First-principles data

AlAs2Ga2P (I-4m2, tetragonal), under biaxial strain of +3% in the (001) plane, other dimensions fixed / HSE06@PBE / calculated smallest direct gap 1.232 eV
BaHfKNbO6 (F-43m, cubic) / PBEsol / static dielectric constant 68.7
B2 AuTi / LDA / density of states within about 0.2 eV of the Fermi level 1.779 states/eV per atom / mean Fermi velocity 2.548 10⁵ m/s / spin polarisation near the Fermi level 10.01 % / largest spin moment on one atom 0.217 μB [measured: AuTi (orthorhombic Pmma): ordered moment 0.15 μB (for Ti, neutron diffraction)]
Ge2O6TiZr (I4mm, tetragonal) / r2SCAN / density 4.710 g/cm³ / mean distance to the nearest neighbour 1.951 Å / lattice constant a 5.419 Å / lattice constant c 9.130 Å / mean distance from the Ge site to its 8 nearest neighbours 2.557 Å